Relaxed structures from a DFT study of K on Ti's site in BaTiO3 (R3m)

They can include metastable forms and reference structures, such as a clean host or a free molecule. Learned potentials proposed many of the starting structures, and made any amorphous part.

A periodic cell (Ba12KO36Ti11, charge -3), relaxed in r2SCAN with forces of up to 0.29 eV/Å left:
60
Lattice="-5.6797 6.5584 -4.6628 2.8399 8.198 4.6628 5.6797 6.5584 -4.6628" pbc="T T T"
Ba 0.002 13.123 -9.268
O 1.651 12.149 -7.088
Ba -0.003 9.893 -6.967
O -2.871 9.771 -6.946
K -0.002 13.112 -5.803
Ba -2.797 11.498 -4.666
Ba 2.801 11.516 -4.658
Ba -0.015 16.365 -4.666
O -2.812 6.535 -4.637
Ba 0.002 6.54 -4.649
O 2.816 6.518 -4.632
O 1.44 8.962 -4.56
O 4.251 9.085 -4.643
O 4.266 13.995 -4.576
O 2.861 16.45 -4.556
O -1.426 8.972 -4.544
O 0.015 11.26 -4.394
O 1.576 14.076 -4.401
Ti 5.678 9.849 -3.557
Ti 0.001 9.738 -3.482
Ti 2.911 14.814 -3.51
O 4.037 5.58 -2.426
O 5.674 8.47 -2.433
Ba 0.004 3.288 -2.336
O -1.364 5.753 -2.281
O 1.365 5.751 -2.278
Ba -2.881 8.165 -2.306
Ba 2.888 8.175 -2.29
O -4.218 10.717 -2.302
O 4.23 10.727 -2.31
Ba 0.001 13.115 -2.347
Ba 5.677 13.115 -2.317
O 5.711 17.965 -2.285
O 0.01 8.167 -2.211
O -1.466 10.613 -2.226
O 1.464 10.607 -2.222
O -2.865 13.11 -2.183
O 2.864 13.124 -2.226
O -1.43 15.602 -2.177
O 4.288 15.624 -2.224
O 1.428 15.653 -2.212
Ti -0.002 6.503 -1.205
Ti -2.846 11.471 -1.223
Ti 2.844 11.506 -1.195
Ti -0.005 16.399 -1.223
Ti 5.678 16.428 -1.19
O 1.425 2.543 0.033
O -0.009 5.006 0.032
Ba 0.007 9.855 0.005
O 4.225 12.235 0.038
O 7.057 12.25 0.025
O -1.379 12.289 0.009
O 1.46 12.276 0.017
O 1.406 7.406 0.1
O 2.819 9.832 0.106
O 4.101 7.468 0.288
Ti -0.017 13.123 1.07
Ti 5.693 13.108 1.082
Ti 2.765 8.23 1.161
O 1.394 9.019 2.471

A periodic cell (Ba12KO36Ti11, charge -1), relaxed in r2SCAN with forces of up to 0.27 eV/Å left:
60
Lattice="-5.6797 6.5584 -4.6628 2.8399 8.198 4.6628 5.6797 6.5584 -4.6628" pbc="T T T"
O 0.98 11.819 -7.631
O 2.776 9.831 -6.934
O -2.74 9.885 -6.895
O 1.899 12.456 -6.732
K -0.477 12.897 -6.076
Ti -2.934 8.272 -5.808
Ti 2.764 8.284 -5.828
O -2.887 6.512 -4.607
Ba -0.046 6.575 -4.61
O -1.458 8.926 -4.556
O 1.437 8.925 -4.57
O 4.229 9.12 -4.626
O 4.221 13.907 -4.627
O 2.949 6.49 -4.471
O -0.003 11.222 -4.489
Ba 2.745 11.455 -4.536
O 1.459 13.995 -4.481
O 2.805 16.377 -4.542
O 1.486 18.891 -4.47
Ti 2.693 14.76 -3.474
Ti -0.17 9.796 -3.427
Ti 5.555 9.897 -3.432
O 5.663 8.402 -2.458
Ba -0.097 13.137 -2.387
Ba -0.067 3.319 -2.263
O -1.277 5.722 -2.327
Ba -2.946 8.316 -2.265
Ba 2.73 8.26 -2.302
O -1.49 10.588 -2.301
O 4.209 10.709 -2.266
Ba 5.618 13.154 -2.292
O 1.673 5.721 -2.236
O 0.016 8.144 -2.222
O 1.394 10.641 -2.203
O 7.059 10.751 -2.233
O 2.809 13.09 -2.216
O 1.391 15.544 -2.235
O 4.288 15.561 -2.186
Ba 2.795 17.817 -2.208
Ti 2.679 11.485 -1.165
Ti -0.159 6.578 -1.09
Ti -2.897 11.586 -1.082
O -1.338 12.166 -0.18
O 1.444 2.531 0.003
O 0.005 4.997 0.033
Ba 5.619 9.761 0.004
O 1.347 7.435 0.104
Ba -0.097 9.829 0.055
O 2.775 9.896 0.089
O 1.406 12.302 0.05
O 4.238 12.285 0.075
Ba 2.72 4.937 0.163
O 4.034 7.5 0.234
Ti 2.69 8.264 1.134
Ti 5.505 13.04 1.085
Ti -0.043 13.15 1.088
O 1.351 9.083 2.426
O 4.261 9.131 2.431
O 2.754 6.582 2.463
Ba 2.786 8.373 4.536

A periodic cell (Ba12KO36Ti11, charge +1), relaxed in r2SCAN with forces of up to 0.57 eV/Å left:
60
Lattice="-5.6797 6.5584 -4.6628 2.8399 8.198 4.6628 5.6797 6.5584 -4.6628" pbc="T T T"
Ba 0.028 13.13 -9.243
Ba -0.031 9.882 -7.02
O 1.649 12.119 -7.046
Ti 2.753 8.314 -5.802
K 0.033 13.125 -5.82
O 2.815 6.554 -4.656
O 4.232 9.047 -4.656
O 1.395 9.133 -4.651
Ba 0.057 16.399 -4.664
O -2.764 6.578 -4.578
Ba 0.008 6.585 -4.649
O -1.361 9.155 -4.587
Ba 2.849 11.541 -4.634
O 2.909 16.466 -4.609
O 1.606 14.072 -4.371
O -0.787 11.912 -3.972
O -1.448 13.095 -3.958
Ti 5.596 9.808 -3.54
Ti 2.956 14.826 -3.523
Ti -0.017 9.689 -3.337
O 4.027 5.584 -2.421
O 5.629 8.45 -2.412
O 1.375 10.673 -2.39
O 4.236 10.699 -2.356
O -1.362 5.785 -2.284
O 1.338 5.771 -2.347
Ba -2.919 8.175 -2.343
O 0.001 8.237 -2.289
Ba 2.849 8.192 -2.326
O -4.205 10.713 -2.308
Ba 5.685 13.117 -2.336
O -1.349 15.495 -2.302
O -0.049 17.943 -2.34
O -1.432 10.635 -2.237
O -2.813 13.119 -2.207
O 2.946 13.125 -2.226
O 4.331 15.644 -2.244
O 1.478 15.682 -2.208
Ba 0.246 13.226 -2.06
Ti -0.009 16.398 -1.254
Ti -0.047 6.465 -1.189
Ti -2.879 11.464 -1.195
Ti 2.941 11.551 -1.181
Ba 2.571 4.76 -0.142
O 1.367 2.44 -0.011
O -0.076 5.004 -0.017
O -1.357 7.469 0.041
O 2.988 9.642 0.034
Ba 0.05 9.875 0.029
O 1.547 12.199 0.033
O 4.261 12.201 -0.014
O -1.334 12.305 0.024
O 7.109 12.295 -0.031
O 1.547 7.362 0.067
Ti -0.012 13.114 1.125
Ti 5.672 13.18 1.084
Ti 2.698 8.261 1.275
Ba 2.843 11.465 2.306
O 1.474 8.992 2.373
O 0.078 11.411 2.373

A periodic cell (Ba12KO36Ti11, atomic moments summing to 0.9 μB), relaxed in r2SCAN with forces of up to 0.50 eV/Å left:
60
Lattice="-5.6797 6.5584 -4.6628 2.8399 8.198 4.6628 5.6797 6.5584 -4.6628" pbc="T T T"
Ba 0.013 13.122 -9.266
Ba -0.038 9.879 -7.012
O 1.685 12.053 -7.038
K 0.106 13.153 -5.928
Ti 2.739 8.319 -5.788
O 4.232 9.049 -4.656
O 1.394 9.14 -4.653
Ba 0.048 16.397 -4.654
O -2.773 6.57 -4.57
Ba 0.008 6.587 -4.644
O 2.809 6.556 -4.645
O -1.374 9.138 -4.575
Ba 2.839 11.548 -4.628
O 2.887 16.46 -4.569
O 1.603 14.063 -4.372
O -0.693 11.961 -4.12
O -1.364 13.187 -4.134
Ti 5.597 9.828 -3.549
Ti 2.941 14.852 -3.531
Ti -0.064 9.716 -3.3
O 4.031 5.589 -2.416
O 5.611 8.497 -2.406
O 1.371 10.672 -2.372
O 4.224 10.72 -2.36
O -1.352 5.78 -2.288
O 1.342 5.765 -2.327
Ba -2.905 8.184 -2.334
O 0.013 8.228 -2.293
Ba 2.844 8.19 -2.309
O -4.209 10.716 -2.306
Ba 5.681 13.126 -2.321
O -1.357 15.501 -2.276
O -0.056 17.947 -2.311
O -1.438 10.59 -2.207
O -2.838 13.118 -2.183
O 2.925 13.125 -2.213
O 4.325 15.635 -2.234
O 1.466 15.668 -2.192
Ba 0.191 13.208 -2.096
Ti -0.039 6.463 -1.183
Ti -2.869 11.486 -1.214
Ti 2.929 11.559 -1.188
Ti -0.009 16.4 -1.239
Ba 2.614 4.788 -0.101
O 1.369 2.448 0.003
O -0.069 5 -0.012
O -1.359 7.465 0.04
O 2.99 9.617 0.048
Ba 0.045 9.859 0.042
O 1.533 12.192 0.033
O 4.248 12.203 0
O -1.34 12.295 0.02
O 7.079 12.275 0.003
O 1.524 7.35 0.078
Ti 0.006 13.101 1.102
Ti 5.692 13.162 1.086
Ti 2.7 8.22 1.294
Ba 2.845 11.453 2.304
O 1.477 8.987 2.377
O 0.091 11.388 2.365

A periodic cell (Ba12KO36Ti11, atomic moments summing to 0.9 μB), relaxed in r2SCAN with forces of up to 0.54 eV/Å left:
60
Lattice="-5.6797 6.5584 -4.6628 2.8399 8.198 4.6628 5.6797 6.5584 -4.6628" pbc="T T T"
O 0.981 11.822 -7.63
O 2.77 9.844 -6.928
O -2.75 9.883 -6.905
O 1.871 12.453 -6.741
K -0.498 12.893 -6.084
Ti -2.944 8.263 -5.803
Ti 2.755 8.283 -5.827
O -2.888 6.509 -4.595
Ba -0.039 6.569 -4.612
O -1.455 8.923 -4.56
O 1.434 8.922 -4.566
O 4.228 9.117 -4.626
O 4.215 13.906 -4.625
O 2.79 16.384 -4.555
O 2.94 6.489 -4.476
O -0.002 11.219 -4.493
Ba 2.739 11.457 -4.532
O 1.459 13.993 -4.492
O 1.484 18.894 -4.471
Ti 2.685 14.756 -3.476
Ti -0.168 9.79 -3.431
Ti 5.549 9.908 -3.435
O 5.676 8.403 -2.466
Ba -0.101 13.134 -2.393
Ba -0.062 3.315 -2.269
O -1.286 5.719 -2.32
Ba -2.948 8.31 -2.269
Ba 2.727 8.256 -2.298
O -1.5 10.582 -2.306
O 4.201 10.702 -2.274
Ba 5.608 13.161 -2.285
O 1.67 5.716 -2.246
O 0.009 8.142 -2.22
O 1.386 10.638 -2.203
O 7.043 10.745 -2.244
O 2.797 13.087 -2.216
O 1.387 15.544 -2.241
O 4.282 15.57 -2.194
Ba 2.784 17.815 -2.206
Ti 2.679 11.478 -1.173
Ti -0.166 6.584 -1.083
Ti -2.892 11.575 -1.067
O -1.34 12.167 -0.182
O 1.448 2.526 -0.004
O 0.003 4.992 0.032
Ba 5.605 9.755 0.013
O 1.338 7.426 0.104
Ba -0.101 9.825 0.056
O 2.762 9.889 0.088
O 1.4 12.3 0.052
O 4.232 12.275 0.067
Ba 2.721 4.93 0.154
O 4.022 7.493 0.236
Ti 2.683 8.258 1.134
Ti 5.501 13.026 1.079
Ti -0.018 13.133 1.071
O 1.344 9.081 2.433
O 4.257 9.117 2.436
O 2.734 6.57 2.464
Ba 2.776 8.373 4.536

A periodic cell (Ba12KO36Ti11, charge +1), relaxed in r2SCAN with forces of up to 0.30 eV/Å left:
60
Lattice="-5.6797 6.5584 -4.6628 2.8399 8.198 4.6628 5.6797 6.5584 -4.6628" pbc="T T T"
O 1.512 12.301 -7.09
O 2.854 9.832 -6.956
O -2.846 9.77 -6.91
Ba -0.034 9.946 -6.939
Ti 2.729 8.288 -5.855
K -0.291 13.449 -5.687
Ba -0.021 6.572 -4.662
O 4.313 9.045 -4.678
Ba 2.732 11.526 -4.688
O -1.43 9.004 -4.55
O 1.452 8.979 -4.643
O 4.297 13.965 -4.59
O 2.897 16.462 -4.616
O -4.284 8.941 -4.532
O 0.03 11.319 -4.51
Ba 0.113 16.498 -4.473
O 1.591 14.111 -4.445
Ti 5.713 9.897 -3.764
O -1.862 13.418 -3.654
Ti -2.96 4.97 -3.488
Ti -0.104 9.878 -3.496
Ti 2.945 14.689 -3.466
O 4.064 5.65 -2.498
Ba 0.012 3.322 -2.363
Ba 2.656 8.175 -2.415
O -2.701 13.183 -2.44
O -1.403 5.746 -2.265
O 1.348 5.747 -2.334
Ba -2.852 8.161 -2.292
O -0.048 8.155 -2.258
O 4.419 10.47 -2.272
O -4.145 10.679 -2.33
O -1.393 10.659 -2.265
O 2.979 13.035 -2.297
Ba 5.716 13.093 -2.335
O 4.306 15.634 -2.284
O 1.505 10.625 -2.25
Ba 0.165 13.084 -2.213
O -1.399 15.622 -2.247
O 1.465 15.616 -2.208
O 5.019 9.111 -2.089
Ti -0.045 6.571 -1.268
Ti 0.025 16.336 -1.223
Ti -2.843 11.317 -1.133
Ti 2.789 11.506 -1.077
Ba 2.809 4.809 -0.106
O 7.144 12.325 -0.099
O 0.014 4.95 0.015
O 1.437 7.463 0.025
O 2.967 9.775 -0.01
Ba -0.047 9.875 0.004
O 1.522 12.223 0.022
O 4.265 12.219 -0.014
O -1.372 12.321 0.005
O 0.052 14.715 0.027
O 5.645 14.734 -0.038
Ti 5.671 13.204 1.062
Ti 2.626 8.393 1.152
O 1.41 9.04 2.364
Ba 2.832 8.178 4.644

A periodic cell (Ba26KO78Ti25, charge -3), relaxed in r2SCAN:
130
Lattice="-2.8399 11.4772 -4.6628 -8.5196 -1.6396 -9.3255 -5.6797 6.5584 9.3255" pbc="T T T"
Ba -11.349 9.833 -13.954
O -9.673 8.879 -11.765
O -9.936 4.113 -11.601
K -11.363 9.826 -10.498
Ba -8.55 8.202 -9.356
O -8.503 3.338 -9.312
O -9.956 5.7 -9.258
O -11.388 7.991 -9.057
O -12.975 10.743 -9.078
O -9.759 10.766 -9.088
Ti -8.505 1.622 -8.28
Ti -11.349 6.452 -8.198
Ti -8.44 11.532 -8.206
O -8.513 0.287 -7.104
O -7.047 2.53 -6.952
Ba -8.513 4.912 -7.007
Ba -11.351 9.83 -7.024
Ba -5.676 9.832 -7.015
O -9.985 2.521 -6.944
O -11.389 4.871 -6.863
O -5.671 4.909 -6.918
O -9.905 7.337 -6.878
O -7.114 7.37 -6.941
O -8.481 9.801 -6.902
O -12.774 12.329 -6.896
O -9.927 12.339 -6.884
Ti -11.359 3.235 -5.902
Ti -5.678 3.268 -5.919
Ti -8.489 8.204 -5.91
Ti -11.388 13.126 -5.907
Ba -8.514 1.596 -4.681
Ba -11.349 6.548 -4.669
Ba -5.691 6.544 -4.68
O -4.303 8.982 -4.658
O -5.718 11.448 -4.657
Ba -14.197 11.475 -4.664
Ba -8.527 11.471 -4.678
O -15.584 13.914 -4.658
O -4.212 -0.793 -4.594
O -5.634 1.671 -4.601
O -9.91 4.078 -4.579
O -7.116 4.089 -4.593
O -4.233 4.134 -4.592
O -8.511 6.49 -4.579
O -12.766 9.021 -4.59
O -9.977 9.015 -4.596
O -7.167 8.95 -4.623
O -11.348 11.424 -4.599
O -12.691 13.905 -4.627
O -9.89 13.946 -4.565
Ti -8.515 4.894 -3.585
Ti -2.841 4.924 -3.583
Ti -11.36 9.826 -3.591
Ti -5.679 9.839 -3.621
Ti -14.208 14.74 -3.612
Ba -14.192 8.2 -2.352
Ba -8.524 8.175 -2.356
O -4.526 10.49 -2.432
Ba -11.363 13.106 -2.35
Ba -11.357 3.283 -2.34
O -8.509 3.252 -2.272
Ba -5.677 3.278 -2.335
O -2.85 3.263 -2.268
O -9.949 5.746 -2.277
O -4.276 5.741 -2.253
O -5.726 8.099 -2.275
O -11.338 8.158 -2.28
Ba -2.835 8.233 -2.33
O -12.791 10.637 -2.277
O -9.946 10.664 -2.254
O -7.203 10.651 -2.282
O -14.152 13.041 -2.293
O -8.522 13.087 -2.25
Ba -5.646 13.08 -2.336
O -12.678 15.585 -2.282
O -4.213 0.861 -2.241
O -12.759 5.745 -2.249
O -7.078 5.706 -2.242
Ti -11.358 6.542 -1.256
Ti -5.668 6.548 -1.252
Ti -8.528 11.472 -1.257
Ti -2.807 1.648 -1.243
Ti -14.202 11.436 -1.249
O -1.415 2.498 0.001
O -11.307 4.896 -0.002
Ba -8.508 4.906 -0.017
Ba -2.839 4.901 -0.015
O -12.765 7.414 -0.003
Ba -11.359 9.837 -0.025
Ba -5.662 9.835 -0.024
Ba -8.547 14.757 -0.01
O -4.259 2.463 0.103
O -5.678 4.869 0.088
O -4.273 7.318 0.082
O -9.917 7.384 0.084
O -7.126 7.386 0.082
O -8.522 9.803 0.076
O -12.76 12.326 0.065
O -9.989 12.302 0.07
O -7.155 12.305 0.074
O -11.367 14.736 0.072
O -5.731 14.77 0.08
Ti -5.673 3.268 1.086
Ti -8.519 8.189 1.075
Ti -11.375 13.113 1.072
Ti -5.777 13.149 1.121
Ba -11.384 6.53 2.319
Ba -5.689 6.542 2.332
Ba -8.546 11.472 2.322
O -7.09 4.116 2.426
O -4.238 4.089 2.421
O -8.514 6.54 2.404
O -9.956 9.027 2.401
O -7.095 9.022 2.412
O -5.732 11.442 2.449
O -9.924 13.945 2.384
O -7.162 13.942 2.428
O -8.528 16.384 2.42
O -4.326 8.994 2.459
Ti -8.526 4.919 3.406
Ti -5.687 9.831 3.412
Ti -8.55 14.768 3.422
Ba -8.507 8.21 4.649
O -7.062 5.756 4.751
O -4.291 5.76 4.76
O -5.697 8.177 4.766
O -7.134 10.669 4.754
O -8.532 13.105 4.753
Ti -5.678 6.556 5.746
O -7.105 7.388 7.083

A periodic cell (Ba26KO78Ti25, charge -1), relaxed in r2SCAN with forces of up to 0.12 eV/Å left:
130
Lattice="-2.8399 11.4772 -4.6628 -8.5196 -1.6396 -9.3255 -5.6797 6.5584 9.3255" pbc="T T T"
O -9.712 8.944 -11.746
O -9.935 4.128 -11.568
K -11.384 10.235 -10.719
O -8.498 3.289 -9.295
Ba -8.575 8.251 -9.336
O -9.945 5.716 -9.245
O -11.365 8.053 -9.162
O -14.234 13.12 -9.22
O -9.763 10.779 -9.107
O -12.965 10.698 -9.035
Ti -8.464 1.706 -8.392
Ti -11.32 6.566 -8.202
Ti -8.478 11.541 -8.166
Ba -8.527 4.929 -6.963
Ba -5.707 9.824 -6.986
Ba -11.351 9.85 -7.024
O -9.861 2.355 -6.915
O -7.044 2.463 -6.94
O -11.296 4.744 -6.87
O -5.698 4.897 -6.897
O -9.954 7.344 -6.897
O -7.145 7.366 -6.923
O -8.508 9.804 -6.888
O -12.766 12.337 -6.855
O -9.904 12.336 -6.856
O -9.258 1.016 -6.731
Ti -5.696 3.255 -5.902
Ti -8.489 8.225 -5.873
Ti -11.406 13.142 -5.82
Ti -11.539 3.293 -5.709
Ba -5.695 6.546 -4.654
Ba -11.361 6.567 -4.653
Ba -8.547 11.466 -4.655
O -4.209 -0.786 -4.563
O -5.633 1.685 -4.568
O -7.122 4.104 -4.568
O -4.231 4.143 -4.557
O -8.534 6.503 -4.57
O -12.78 9.019 -4.577
O -9.998 9.007 -4.567
O -7.183 8.957 -4.621
O -4.317 8.988 -4.636
O -11.352 11.428 -4.568
O -5.726 11.448 -4.647
Ba -14.206 11.482 -4.649
O -15.584 13.929 -4.626
O -12.692 13.902 -4.59
O -9.915 4.081 -4.522
O -9.893 13.948 -4.532
Ba -8.473 1.701 -4.426
Ti -8.509 4.928 -3.55
Ti -2.849 4.941 -3.561
Ti -11.373 9.838 -3.562
Ti -5.664 9.844 -3.587
Ti -14.239 14.775 -3.572
Ba -14.204 8.212 -2.375
O -4.504 10.534 -2.418
Ba -11.371 3.271 -2.285
Ba -5.682 3.303 -2.298
O -9.953 5.762 -2.254
O -5.724 8.126 -2.263
Ba -8.527 8.19 -2.331
Ba -2.847 8.282 -2.298
O -7.224 10.646 -2.257
O -12.816 10.659 -2.252
Ba -5.871 13.038 -2.326
O -14.173 13.077 -2.271
Ba -11.374 13.112 -2.311
O -4.196 0.869 -2.223
O -8.506 3.267 -2.201
O -2.836 3.259 -2.222
O -12.76 5.735 -2.228
O -7.088 5.729 -2.224
O -4.277 5.751 -2.223
O -11.389 8.156 -2.208
O -9.973 10.647 -2.231
O -8.571 13.073 -2.221
O -12.687 15.593 -2.246
Ti -14.222 11.513 -1.257
Ti -2.872 1.674 -1.19
Ti -11.332 6.515 -1.244
Ti -5.655 6.587 -1.228
Ti -8.563 11.454 -1.22
O -1.349 2.454 0.03
O -11.292 4.893 0.014
Ba -8.508 4.917 0.015
Ba -2.871 4.938 0.023
Ba -11.337 9.845 -0.001
Ba -5.64 9.86 -0.018
Ba -8.592 14.733 0.038
O -4.253 2.466 0.102
O -5.683 4.872 0.119
O -4.275 7.344 0.096
O -9.918 7.388 0.109
O -7.127 7.397 0.099
O -8.531 9.812 0.097
O -12.785 12.313 0.087
O -10.011 12.285 0.1
O -7.162 12.31 0.097
O -11.38 14.73 0.095
O -12.795 7.284 0.179
Ti -5.716 3.298 1.128
Ti -8.502 8.204 1.097
Ti -11.406 13.102 1.102
Ti -5.763 13.137 1.135
Ba -5.699 6.575 2.341
Ba -8.552 11.466 2.349
O -7.089 4.117 2.439
Ba -11.261 6.546 2.369
O -8.516 6.542 2.433
O -9.955 9.033 2.432
O -7.091 9.025 2.427
O -4.301 8.998 2.449
O -9.938 13.936 2.411
O -7.168 13.942 2.449
O -8.534 16.376 2.433
O -4.25 4.072 2.467
O -5.735 11.444 2.474
Ti -8.532 4.917 3.449
Ti -5.679 9.851 3.421
Ti -8.558 14.736 3.436
Ba -8.536 17.969 4.622
O -4.263 5.731 4.745
Ba -8.525 8.228 4.672
O -7.053 5.748 4.771
O -5.685 8.154 4.774
O -7.137 10.67 4.78
O -8.532 13.117 4.771
Ti -5.783 6.605 5.832
O -7.087 7.37 7.063

A periodic cell (Ba26KO78Ti25, charge +1), relaxed in r2SCAN with forces of up to 0.10 eV/Å left:
130
Lattice="-2.8399 11.4772 -4.6628 -8.5196 -1.6396 -9.3255 -5.6797 6.5584 9.3255" pbc="T T T"
O -9.817 9.015 -11.743
O -9.921 4.127 -11.591
K -11.635 10.138 -10.337
O -8.504 3.278 -9.295
O -9.925 5.687 -9.252
Ba -8.587 8.246 -9.32
O -14.093 13.043 -9.297
O -11.357 8.007 -9.131
O -9.731 10.77 -9.129
Ti -8.476 1.688 -8.406
O -13.221 10.153 -8.332
Ti -11.312 6.53 -8.177
Ti -8.531 11.586 -8.113
Ba -8.5 4.904 -6.965
Ba -5.715 9.816 -6.967
O -9.804 2.247 -6.903
O -7.02 2.469 -6.935
O -11.26 4.716 -6.892
O -5.656 4.891 -6.907
O -12.779 7.31 -6.866
O -9.917 7.309 -6.881
O -7.106 7.338 -6.922
Ba -11.194 9.793 -6.852
O -8.471 9.776 -6.874
O -9.847 12.316 -6.887
O -12.731 12.363 -6.901
O -9.194 0.897 -6.724
Ti -5.678 3.257 -5.91
Ti -8.446 8.181 -5.857
Ti -11.444 13.163 -5.801
Ti -11.506 3.307 -5.723
O -4.281 8.977 -4.664
O -5.722 11.436 -4.659
O -5.608 1.681 -4.563
O -7.1 4.101 -4.565
O -4.185 4.147 -4.576
Ba -11.314 6.522 -4.624
O -8.513 6.491 -4.565
Ba -5.688 6.524 -4.636
O -7.152 8.928 -4.623
O -12.765 9.014 -4.597
O -11.344 11.421 -4.565
Ba -2.882 11.425 -4.632
Ba -14.183 11.493 -4.64
Ba -8.557 11.467 -4.64
O -15.59 13.938 -4.624
O -12.707 13.904 -4.606
O -9.888 13.931 -4.553
O -9.898 4.063 -4.534
O -9.978 8.995 -4.529
Ba -8.42 1.762 -4.44
Ti -2.817 4.881 -3.554
Ti -8.489 4.925 -3.531
Ti -11.379 9.825 -3.537
Ti -5.748 9.884 -3.519
Ti -14.295 14.81 -3.513
Ba -14.194 8.197 -2.368
O -4.485 10.527 -2.444
Ba -5.895 13.075 -2.388
O -4.157 0.845 -2.264
Ba -11.359 3.304 -2.255
Ba -5.672 3.308 -2.284
O -2.792 3.278 -2.298
O -5.717 8.104 -2.267
Ba -8.534 8.169 -2.322
Ba -2.865 8.271 -2.271
O -7.193 10.63 -2.296
O -12.809 10.663 -2.259
O -14.196 13.095 -2.269
Ba -11.4 13.121 -2.314
O -8.481 3.269 -2.198
O -12.749 5.739 -2.247
O -7.083 5.713 -2.232
O -4.26 5.739 -2.248
O -9.949 5.753 -2.247
O -11.389 8.157 -2.21
O -9.96 10.649 -2.226
O -8.567 13.056 -2.248
O -12.719 15.59 -2.246
Ti -14.239 11.509 -1.256
Ti -2.921 1.681 -1.159
Ti -11.35 6.514 -1.235
Ti -5.642 6.545 -1.232
Ti -8.609 11.463 -1.214
O -4.191 2.432 0.019
O -1.346 2.452 0.005
O -11.311 4.896 0.027
Ba -8.531 4.924 0.027
Ba -2.867 4.92 0.014
Ba -5.743 9.683 -0.027
Ba -11.35 9.836 -0.001
Ba -8.635 14.757 0.025
O -5.669 4.853 0.097
O -4.274 7.305 0.097
O -9.931 7.389 0.111
O -7.149 7.36 0.11
O -8.519 9.808 0.089
O -12.759 12.305 0.084
O -9.97 12.276 0.078
O -7.127 12.372 0.061
O -11.358 14.714 0.09
O -12.688 17.209 0.064
O -12.789 7.296 0.151
Ti -8.544 8.173 1.103
Ti -11.409 13.098 1.099
Ti -5.81 3.333 1.186
Ti -5.929 13.296 1.169
O -5.519 11.536 2.213
Ba -5.703 6.516 2.344
Ba -8.545 11.441 2.341
O -7.064 4.078 2.387
O -8.518 6.534 2.428
Ba -11.335 6.55 2.393
O -9.928 9.027 2.429
O -7.039 9.042 2.429
O -9.894 13.94 2.41
O -7.122 13.956 2.401
O -8.509 16.416 2.391
O -4.224 4.049 2.454
Ti -8.623 4.964 3.507
Ti -5.625 9.615 3.546
Ti -8.639 14.708 3.581
O -7.031 5.743 4.744
O -4.222 5.689 4.733
Ba -8.518 8.196 4.683
O -5.655 8.194 4.716
O -7.07 10.728 4.678
O -8.507 13.143 4.729
Ti -5.791 6.482 5.949
O -7.044 7.358 7.026

A periodic cell (Ba12KO36Ti11, charge -3), relaxed in r2SCAN with forces of up to 0.27 eV/Å left:
60
Lattice="-5.6797 6.5584 -4.6628 2.8399 8.198 4.6628 5.6797 6.5584 -4.6628" pbc="T T T"
Ba -0.008 13.13 -9.232
O 1.569 12.222 -7.22
Ba 0.009 9.887 -6.909
K 0 13.128 -5.778
Ti -2.816 8.2 -5.714
Ti 2.831 8.179 -5.72
O 4.201 9.077 -4.702
Ba 0.001 6.565 -4.596
O -1.488 8.966 -4.616
O 1.434 8.965 -4.6
Ba -2.788 11.518 -4.608
Ba 2.793 11.512 -4.621
Ba 0 16.354 -4.621
O 2.857 16.479 -4.629
O -0.018 11.215 -4.484
O 1.621 14.116 -4.479
Ti 5.719 9.923 -3.466
Ti -2.768 4.886 -3.418
Ti 2.763 4.871 -3.407
Ti 0.007 9.838 -3.355
Ti 2.837 14.767 -3.351
O 4.091 5.619 -2.516
O 5.622 8.438 -2.502
O -1.424 5.725 -2.358
Ba -0.014 3.281 -2.269
O 1.404 5.7 -2.328
O -0.014 8.122 -2.282
Ba 2.879 8.184 -2.26
O -1.439 10.59 -2.284
O 1.409 10.605 -2.277
O 4.214 10.74 -2.345
Ba -0.002 13.122 -2.311
Ba 5.671 13.14 -2.261
O 2.853 13.182 -2.283
O 1.441 15.648 -2.269
O 4.274 15.658 -2.289
Ba -2.878 8.186 -2.244
Ti -0.001 6.62 -1.051
Ti 2.857 11.449 -1.075
Ti -2.838 11.483 -1.037
O -1.429 12.283 -0.08
O 1.43 12.312 -0.069
O 0.006 14.787 -0.074
O 1.431 2.53 -0.013
O -0.039 4.97 -0.035
O -1.381 7.391 0.034
O 1.345 7.374 0.024
O 2.796 9.918 0.036
O 7.08 12.234 -0.04
O 4.216 12.265 -0.025
O 5.643 14.766 -0.023
Ba -0.008 9.852 0.081
O 4.016 7.529 0.173
Ti 2.851 8.208 1.338
O 1.412 4.155 2.285
O 5.64 11.444 2.306
O 0.009 11.499 2.306
O 2.797 6.599 2.386
O 1.363 9.048 2.392
O 4.2 9.043 2.401
